## ordered In$_{0.5}$Ga$_{0.5}$N in P$\bar{4}$m2
PET-OMAD-S (machine-learned potential) results
cell volume per atom: 13 Å^3/atom

## NbWGe$_2$Si$_2$ in P4mm
PET-MAD-S 1.6 (machine-learned potential) results
cell volume per atom: 15 Å^3/atom

## wurtzite BeTe in P63mc, -2.4% biaxial strain in the (0001) plane
GFN1-xTB (tight binding) results
cell volume per atom: 21 Å^3/atom

## cubic HfO2 in Fm-3m
DFT-r2SCAN results
cell volume per atom: 11 Å^3/atom
experimental value: volume 11.15 Å³/atom (diffraction)

## K4CrPtF12 in R-3m
MACE-MPA-0 (machine-learned potential) results
cell volume per atom: 18 Å^3/atom

## fcc iridium in Fm$\bar{3}$m
DFT-PBE results
cell volume per atom: 14 Å^3/atom
experimental value: volume 14.15 Å³/atom (diffraction)

## FeMnTe$_2$ in P$\bar{3}$m1
DFT-PBE results
cell volume per atom: 20 Å^3/atom

## ordered Sc$_{0.5}$Al$_{0.5}$N in Pna2$_1$, biaxially strained by -2.25% in the (100) plane
DFT-PBEsol results
cell volume per atom: 12 Å^3/atom

## Be in P63/mmc
MACE-MPA-0 (machine-learned potential) results
cell volume per atom: 8 Å^3/atom
experimental value: volume 8.11 Å³/atom (diffraction)

## ZnNiSe$_2$ in R$\bar{3}$m, biaxially strained by -0.8% in the (0001) plane
PET-OMat-S (machine-learned potential) results
cell volume per atom: 17 Å^3/atom

## ordered Cd$_{0.25}$Hg$_{0.5}$Zn$_{0.25}$Te in Pmm2, +2.4% axial strain in the [001] direction
Stillinger-Weber (force field) results
cell volume per atom: 33 Å^3/atom

## MoSiC2 in P3m1
MACE-MPA-0 (machine-learned potential) results
cell volume per atom: 12 Å^3/atom